Simulation summary

1. BaSr2Cl6 (P-6): PBEsol mass per unit volume 3.780 g cm⁻³, mean distance to the closest neighbouring atom 3.014 Å, a 7.782 Å, unit-cell parameter c 4.400 Å, average bond length from Ba to its 9 closest atoms 3.185 Å, average bond length from Sr to its 9 closest atoms 3.057 Å
2. brizziite (sodium antimonate): PBE mass per unit volume 4.703 g cm⁻³, mean distance to the closest neighbouring atom 2.081 Å, a 5.385 Å, unit-cell parameter c 16.26 Å, average bond length from Sb to its 3 closest atoms 2.015 Å [expt.: density 4.8 g/cm³ (powder, commercial grade, about 95% pure), a = 5.301, c = 15.932 Å (diffraction)]
3. Mg8SnSi2Ge (I4/mmm): PBE mass per unit volume 2.689 g cm⁻³, mean distance to the closest neighbouring atom 2.791 Å, a 6.487 Å, unit-cell parameter c 12.97 Å, average bond length from Ge to its 8 closest atoms 2.783 Å, average bond length from Sn to its 8 closest atoms 2.882 Å
4. Rh2CoNiTi3Al (Amm2): PBEsol mass per unit volume 7.617 g cm⁻³, mean distance to the closest neighbouring atom 2.572 Å, a 2.998 Å, length of lattice vector b 8.474 Å, unit-cell parameter c 8.479 Å, average bond length from Al to its 8 closest atoms 2.573 Å
5. Al3Cu (Pm-3m): PBEsol mass per unit volume 4.044 g cm⁻³, mean distance to the closest neighbouring atom 2.758 Å, a 3.900 Å, average bond length from Cu to its 12 closest atoms 2.758 Å, average bond length from Al to its 12 closest atoms 2.758 Å
6. ordered Sr0.375Ca0.625 (I4/mmm): PBE mass per unit volume 2.058 g cm⁻³, mean distance to the closest neighbouring atom 4.042 Å, a 8.089 Å, unit-cell parameter c 11.42 Å, average bond length from Sr to its 12 closest atoms 4.042 Å, average bond length from Ca to its 12 closest atoms 4.042 Å
7. SnGeSi4O12 (C2): PBEsol mass per unit volume 3.376 g cm⁻³, mean distance to the closest neighbouring atom 1.650 Å, a 8.876 Å, length of lattice vector b 4.897 Å, unit-cell parameter c 11.22 Å, interaxial angle β in the conventional cell 90.58 degrees
8. Hf2NbTaTiC5 (Imm2): r²SCAN mass per unit volume 10.69 g cm⁻³, mean distance to the closest neighbouring atom 2.228 Å, a 3.187 Å, length of lattice vector b 4.514 Å, unit-cell parameter c 15.95 Å, average bond length from Ti to its 6 closest atoms 2.225 Å
9. Ti2SiO6 (C2): PBE mass per unit volume 2.267 g cm⁻³, mean distance to the closest neighbouring atom 1.715 Å, a 9.397 Å, length of lattice vector b 5.641 Å, unit-cell parameter c 6.075 Å, interaxial angle β in the conventional cell 90.40 degrees
10. ordered Al0.5Ga0.5H3 (Imma): PBEsol mass per unit volume 1.801 g cm⁻³, mean distance to the closest neighbouring atom 1.730 Å, a 6.430 Å, length of lattice vector b 6.456 Å, unit-cell parameter c 9.130 Å, average bond length from Al to its 6 closest atoms 1.733 Å
11. NbVN2 (P-6): PBEsol mass per unit volume 6.927 g cm⁻³, mean distance to the closest neighbouring atom 1.967 Å, a 5.037 Å, unit-cell parameter c 5.624 Å, average bond length from Nb to its 6 closest atoms 2.131 Å
12. InAl3AsP3 (Cm): PBEsol mass per unit volume 3.412 g cm⁻³, mean distance to the closest neighbouring atom 2.397 Å, a 7.940 Å, length of lattice vector b 7.951 Å, unit-cell parameter c 6.861 Å, interaxial angle β in the conventional cell 125.2 degrees
13. Zn2SnSiN4 (Pc): r²SCAN mass per unit volume 5.863 g cm⁻³, mean distance to the closest neighbouring atom 1.857 Å, a 5.259 Å, length of lattice vector b 5.550 Å, unit-cell parameter c 8.333 Å, interaxial angle β in the conventional cell 129.0 degrees
14. ordered Sn0.125Si0.375Ge0.5 (P-43m): r²SCAN mass per unit volume 4.455 g cm⁻³, mean distance to the closest neighbouring atom 2.446 Å, a 5.687 Å, average bond length from Si to its 4 closest atoms 2.428 Å, average bond length from Sn to its 4 closest atoms 2.575 Å
15. Ag3NbTe3S (R3m): PBEsol mass per unit volume 5.842 g cm⁻³, mean distance to the closest neighbouring atom 2.522 Å, a 8.526 Å, unit-cell parameter c 11.26 Å, average bond length from S to its 4 closest atoms 2.441 Å, average bond length from Te to its 4 closest atoms 2.718 Å
16. Pt5Rh3 (I4/mmm): PBEsol mass per unit volume 18.46 g cm⁻³, mean distance to the closest neighbouring atom 2.733 Å, a 5.469 Å, unit-cell parameter c 7.724 Å, average bond length from Rh to its 12 closest atoms 2.733 Å, average bond length from Pt to its 12 closest atoms 2.733 Å